When Pr<sub>3</sub>Fe<sub>6</sub>Ge<sub>2</sub> in Im-3m is calculated with DFT-PBE, the volume is 17 Å³ per atom.

When Ga<sub>2</sub>AlP<sub>3</sub> in Cm (ordering with Cm symmetry, 44% of pairs unlike) is calculated with DFT-PBE, the volume is 21 Å³ per atom.

We ran DFT-PBEsol on In<sub>2</sub>AlAsSb<sub>2</sub> in P3m1 and found that its volume is 31 Å³ per atom.

When Ga<sub>7</sub>P<sub>2</sub>As<sub>5</sub> in R3m is calculated with DFT (LDA), the volume is 21 Å³ per atom.

When YLiS<sub>2</sub>O<sub>8</sub> in Amm2 (at 10 GPa) is calculated with DFT (LDA), the volume is 10 Å³ per atom.

As measured, unstrained Na2Ti2Sb2O (I4/mmm) has a volume of 20.40 Å³/atom (diffraction). When Na2Ti2Sb2O in I4/mmm (+2.4% biaxial strain in the (110) plane) is calculated with MACE-MPA-0 (machine-learned potential), the volume is 21 Å³ per atom.

When GaB<sub>2</sub>N<sub>3</sub> in P-6m2 is calculated with r2SCAN+D3(BJ), the volume is 11 Å³ per atom.

We ran DFT (LDA) on Ru<sub>7</sub>Rh<sub>3</sub> in P-6m2 and found that its volume is 13 Å³ per atom.

We ran MEAM (force field) on Co6Pd in C2/m (+2.4% biaxial strain in the (001) plane) and found that its volume is 12 Å³ per atom.

We ran AM05 on ZrGe2SiO8 in P3m1 and found that its volume is 22 Å³ per atom.

When HgZnSe2 in P3m1 (+1.2% uniaxial strain along [1-100]) is calculated with PW91, the volume is 27 Å³ per atom.

When CuCl (P63mc) is measured, the volume is 21.25 Å³/atom (diffraction). When wurtzite CuCl in P63mc is calculated with PET-OMat-S (machine-learned potential), the volume is 20 Å³ per atom.